Calculated properties

crystal  space group  system  functional  remark  result  observed
monoclinic HgCd4S3Te2  Cm  neutral antisite Hg on the Te sublattice (Hg_Te) (next to 3 Cd and 1 Hg), 30-atom host supercell  DFT-HSE06  -  calculated widest gap near the Fermi level 1.138 eV; calculated gap between filled and empty levels 1.138 eV  -
monoclinic Zn3HgCd2Se6  Cm  Se-site S (S_Se) (next to 1 Cd, 2 Hg and 1 Zn), on 1 of 18 sublattice sites  DFT-HSE06  -  calculated widest gap near the Fermi level 1.495 eV; calculated gap between filled and empty levels 1.495 eV  -
orthorhombic SeS (selenium monosulfide)  P212121  Se-site Sb (Sb_Se) (site 2 of 2), on 1 of 16 sublattice sites  r²SCAN+D3(BJ)  -  calculated widest gap near the Fermi level 0.756 eV; calculated gap between filled and empty levels 0.756 eV  -
AlGaSe3  -  neutral Se vacancy defect (Vac_Se) (next to 2 Al and 1 Ga) in a sheet, 60-atom host supercell  DFT-r2SCAN  -  calculated widest gap near the Fermi level 1.870 eV; calculated gap between filled and empty levels 1.870 eV  -
In2SnBr2I2  P-1  neutral Br-on-I antisite, 35-atom cell  DFT-PBEsol  -  calculated widest gap near the Fermi level 1.112 eV; calculated gap between filled and empty levels 1.112 eV  -
Zn4S3Te  Amm2  -  DFT-HSE06  -  calculated widest gap near the Fermi level 1.699 eV; calculated gap between filled and empty levels 1.699 eV  -
orthorhombic magnesium metasilicate perovskite  -  Mg-site Fe (Fe_Mg), on 1 of 8 sublattice sites  HSE12s  -  calculated widest gap near the Fermi level 5.601 eV; calculated gap between filled and empty levels 5.601 eV; net spin moment of the cell 4 μB; largest spin moment on one atom 3.611 μB  undoped MgSiO3 (enstatite, Pbca): band gap 8.8 eV (300 K, normal-incidence specular reflectance)
CaTa4O11  P6322  Hf substituting for Ta (site 2 of 2), 1 in 8  r²SCAN0  doubtful  calculated widest gap near the Fermi level 3.046 eV  undoped CaTa4O11 (P6322): band gap 4.4 eV (powder)
triclinic In4Ag8B4PSe15  P1  -  DFT-HSE06  -  calculated widest gap near the Fermi level 1.180 eV; calculated gap between filled and empty levels 0.000 eV  -
zinc aluminate spinel  -  -  HSEsol  -  calculated widest gap near the Fermi level 5.885 eV; calculated gap between filled and empty levels 5.885 eV  -
cubic PtS2 (platinum disulphide)  Fd-3m  neutral Pt vacancy defect (Vac_Pt), 24-atom host supercell  DFT-HSE06  doubtful: the cell, or its vacuum, may be too small for this result  calculated widest gap near the Fermi level 0.866 eV; calculated gap between filled and empty levels 0.866 eV  undoped PtS2 (P-3m1): band gap 0.95 eV
Ti4Pt3NiGe4  P-4m2  B substituting for Ge (4-fold site), 12.5% B  DFT-HSE06  doubtful: the k-mesh, or the interpolation on it, may be too coarse  calculated widest gap near the Fermi level 0.832 eV  -
InAl7As7Sb  Cm  -  r²SCAN+SOC  -  calculated widest gap near the Fermi level 1.439 eV; calculated gap between filled and empty levels 1.439 eV  -
cubic trimagnesium dinitride  -  Mg-site Sn (Sn_Mg), on 1 of 24 sublattice sites  r²SCAN+rVV10  -  calculated widest gap near the Fermi level 1.151 eV; calculated gap between filled and empty levels 0.462 eV  undoped Mg3N2 (Ia-3): band gap 2.8 eV
MgCdS2  P-4m2  -  vdW-DF2  -  calculated widest gap near the Fermi level 2.220 eV; calculated gap between filled and empty levels 2.220 eV  -
cubic Cs2SiF6 (cesium silicofluoride)  Fm-3m  Si-site Sb (Sb_Si), on 1 of 4 sublattice sites  DFT-HSE06  -  calculated widest gap near the Fermi level 4.461 eV; calculated gap between filled and empty levels 1.668 eV; net spin moment of the cell 1 μB; largest spin moment on one atom 0.170 μB  -
trigonal Ga2In4Se5S  P3m1  -  HSE06+D3(BJ)  -  calculated widest gap near the Fermi level 1.236 eV; calculated gap between filled and empty levels 1.236 eV  -
trigonal Cd5MgS6  P3m1  -  DD-PBE0  -  calculated widest gap near the Fermi level 2.725 eV; calculated gap between filled and empty levels 2.725 eV  -
tetragonal Zn2Hg2Se3Te  P-4m2  neutral interstitial F (F_i), 32-atom host supercell  DFT-r2SCAN  -  calculated widest gap near the Fermi level 0.240 eV; calculated gap between filled and empty levels 0.000 eV  -
triclinic Zn2Cd3BeTe6  P1  neutral Te vacancy defect (Vac_Te) (site 4 of 6), 24-atom host supercell  optB86b-vdW  -  calculated widest gap near the Fermi level 1.088 eV; calculated gap between filled and empty levels 1.088 eV  -
monoclinic Zn3Cd4MgS8  Cm  neutral antisite Zn on the Cd sublattice (Zn_Cd) (site 3 of 4), 32-atom host supercell  DFT (LDA)  -  calculated widest gap near the Fermi level 1.263 eV; calculated gap between filled and empty levels 1.263 eV  -
cubic SrTiO3  Pm-3m  Zn substituting for Ti, 1 in 8  DFT-r2SCAN  doubtful: the moment doesn't fit the electron count, so bands are partly filled on this k-mesh  calculated widest gap near the Fermi level 1.829 eV; calculated gap between filled and empty levels 0.000 eV  undoped SrTiO3 (perovskite, Pm-3m): band gap 3.25 eV (indirect)
triclinic KSO4  P-1  neutral K vacancy defect (Vac_K), 24-atom host supercell  DFT (LDA)  -  calculated widest gap near the Fermi level 3.728 eV; calculated gap between filled and empty levels 0.189 eV  -
monoclinic Ga5In3P8  Cm  neutral antisite In on the Ga sublattice (In_Ga) (site 5 of 5), 48-atom host supercell  DFT-HSE06  -  calculated widest gap near the Fermi level 1.728 eV; calculated gap between filled and empty levels 1.728 eV  -